[PET-OMAD-S (machine-learned potential)] K2AuSb in Cmcm: Hill shear modulus = 8.03 GPa, modulus of elasticity (Hill average) = 20.86 GPa, VRH Poisson's ratio = 0.299, vL (polycrystal) = 2.355 km/s, transverse sound velocity vt of the polycrystalline aggregate = 1.261 km/s, Debye temperature from elastic constants = 131.2 K
[r2SCAN] tetragonal AuCl in I41/amd, No. 141, (001) in-plane biaxial strain of +3%: elastic strain energy = 2.893 meV atom⁻¹, average in-plane stress (tensile positive) = 0.679 GPa
[PET-OMat-S (machine-learned potential)] Na2AgAuSe2 in P-6m2: minimum optical phonon frequency ω_min at the Γ point (imaginary modes negative) = 17.98 1/cm
[PBEsol] tetragonal AgCuAsO4 in I-4, No. 82, +3% [100]/[001] shear strain: magnetic moment per atom = 0.1 μ_B/atom
[r2SCAN] cubic ordered IrAl0.5Ga0.5 in Fm-3m, No. 225: computed band-gap energy = 0.0 eV
[LDA] trigonal Mo2Pt2Se7Te in P3m1, No. 156, same cell size and shape as Zr2Pt2Se7Te: magnetic moment per atom = 0.0 μ_B/atom
[r2SCAN0] SrZrN2 in R-3m: computed band-gap energy = 2.1 eV
[LDA] hexagonal Na3P in P63/mmc: average volume per atom = 22 Å^3/atom; vs lab value: volume 23.32 Å³/atom (165 K, diffraction)
[optB88-vdW] B3Al2P4As in R3m: average DOS within approximately ±0.2 eV of the Fermi level = 0.082 states/eV per atom
[optB88-vdW] trigonal ZrWSe2Te2 in P3m1, No. 156 (remark: without LO-TO splitting): highest phonon wavenumber at q = 0 (without LO–TO splitting) = 257 1/cm
[r2SCAN] cubic Nb4Rh4Sn3Sb in P-43m, No. 215: average volume per atom = 20 Å^3/atom
[HSE06] tetragonal Ca2RhNiGe2 in P-4m2, No. 115: ΔEf = -0.6 eV atom⁻¹
[HSE06] orthorhombic TiTaCSi in Pmm2, No. 25, same cell size and shape as TiVCSi: computed band-gap energy = 0.0 eV
[r2SCAN] wolframite-type ScTaO4, -2% [010] uniaxial strain: minimum optical phonon frequency ω_min at the Γ point (imaginary modes negative) = 116.1 1/cm, orientationally averaged electronic relative permittivity εr,∞ = 4.679, long-wavelength refractive index n∞ averaged over polarisation directions = 2.163
[HSE06] trigonal BaCa2Bi2 in P-3m1, No. 164: computed band-gap energy = 1.6 eV
[rVV10] trigonal MoSSe in P3m1, No. 156: minimum optical phonon frequency ω_min at the Γ point (imaginary modes negative) = 17.42 1/cm
[DD-RSH-CAM] NaN3 in I4/mcm: computed lowest direct band-gap energy E_dir = 7.073 eV
[PBEsol] tetragonal Nb5Mo3 in P4/mmm, No. 123, (100) in-plane biaxial strain of +2% (remark: without LO-TO splitting): highest phonon wavenumber at q = 0 (without LO–TO splitting) = 244 1/cm
[HSE06] ScZrRh6 in P4/mmm: computed band-gap energy = 0.0 eV
[PBEsol] tetragonal ZnZr3Ti2 in P4/mmm, No. 123: average volume per atom = 19 Å^3/atom
[PBEsol] Cd2Mg2SeTe3 in R3m: minimum optical phonon frequency ω_min at the Γ point (imaginary modes negative) = 25.39 1/cm
[PBEsol] cubic Co4Hf3V in Im-3m, No. 229: average volume per atom = 14 Å^3/atom
[TPSS] Pb3SnS4 in Amm2 (remark: doubtful: it includes the strain energy of another functional's geometry): ΔEf = -0.5 eV atom⁻¹
[PBEsol] YAlB in Cmcm: bulk modulus B0 = 88 GPa